First-principles data

Compound, Space group, System, Method, Remark, Result, experiment
HfTiC2, "C2/m, No. 12", under biaxial strain of +2.4% in the (100) plane, PBEsol, -, "density of states within about 0.2 eV of the Fermi level 0.152 states/eV per atom; energy relative to the unstrained cell 19.97 meV/atom; mean in-plane stress, positive in tension 11.71 GPa", -
SnGe, P-3m1, -, PBE, -, density of states within about 0.2 eV of the Fermi level 0.228 states/eV per atom; mean Fermi velocity 4.360 10⁵ m/s, -
C15 KBi2, -, "(001) in-plane biaxial strain of +3.6%, no out-of-plane cell relaxation", PBEsol, doubtful, density of states within about 0.2 eV of the Fermi level 0.620 states/eV per atom, -
Hf3Zr2N5, "R-3m, No. 166", +3% [010] uniaxial strain, rSCAN, -, "density of states within about 0.2 eV of the Fermi level 0.300 states/eV per atom; energy relative to the unstrained cell 12.46 meV/atom; uniaxial stress, positive in tension 11.31 GPa", -
Ni2SSe, P-6m2, at 3 GPa, PBE, -, density of states within about 0.2 eV of the Fermi level 0.609 states/eV per atom; mean Fermi velocity 3.836 10⁵ m/s, -
NaMoO2, "R-3m, No. 166", under biaxial strain of +2.4% in the (0001) plane, PBE, -, "density of states within about 0.2 eV of the Fermi level 0.309 states/eV per atom; mean Fermi velocity 5.903 10⁵ m/s; energy relative to the unstrained cell 12.67 meV/atom; mean in-plane stress, positive in tension 7.515 GPa", -
YCl, P-3m1, -, r²SCAN, -, density of states within about 0.2 eV of the Fermi level 1.344 states/eV per atom; mean Fermi velocity 2.071 10⁵ m/s, -
HfZr2TiSi4, "Pm, No. 6", under biaxial strain of +3% in the (001) plane, WC, -, density of states within about 0.2 eV of the Fermi level 0.291 states/eV per atom, -
SbBN2, "Cmm2, No. 35", -, SCAN, -, density of states within about 0.2 eV of the Fermi level 0.346 states/eV per atom; mean Fermi velocity 4.722 10⁵ m/s, -
Ni3Ag3Sn2, "Pmm2, No. 25", -, PBE, -, density of states within about 0.2 eV of the Fermi level 0.643 states/eV per atom, -
Ag2CuPb, "P-6m2, No. 187", pressurized to 4 GPa, r2SCAN+rVV10, -, density of states within about 0.2 eV of the Fermi level 0.323 states/eV per atom, -
Ir2CoNiSi4, "Pm, No. 6", -, r²SCAN, doubtful, density of states within about 0.2 eV of the Fermi level 0.223 states/eV per atom, -
Nb2WMo2, "I4/mmm, No. 139", -3% [100] uniaxial strain, PBE, -, "density of states within about 0.2 eV of the Fermi level 0.533 states/eV per atom; energy relative to the unstrained cell 16.74 meV/atom; uniaxial stress, positive in tension -10.90 GPa", -
MoVP2F2, "P-6m2, No. 187", -, LDA, -, density of states within about 0.2 eV of the Fermi level 0.957 states/eV per atom; largest spin moment on one atom 0.000 μB, -
RbFeCl3, "P63/mmc, No. 194", under biaxial strain of +1% in the (0001) plane, PBEsol, -, "density of states within about 0.2 eV of the Fermi level 0.965 states/eV per atom; spin polarisation near the Fermi level -100 %; largest spin moment on one atom 3.464 μB; energy relative to the unstrained cell 0.284 meV/atom; mean in-plane stress, positive in tension 0.380 GPa", "unstrained RbFeCl3 (P63/mmc): ordered moment = 2 μB (for Fe, 1.6 K, neutron powder diffraction)"
gamma′-Cu3Al, -, -, r²SCAN, -, density of states within about 0.2 eV of the Fermi level 0.300 states/eV per atom; energy relative to the Pmmm structure -48.65 meV/atom, -